Computed values

Within DFT-r2SCAN, CaCs2F6Mo in Fm-3m is found to have a volume of 18 Å³ per atom.

As measured, PbI2 (R-3m) has a volume of 41.84 Å³/atom (diffraction). PbI2 in R-3 was studied in r²SCAN+rVV10, where its volume equals 44 Å³ per atom.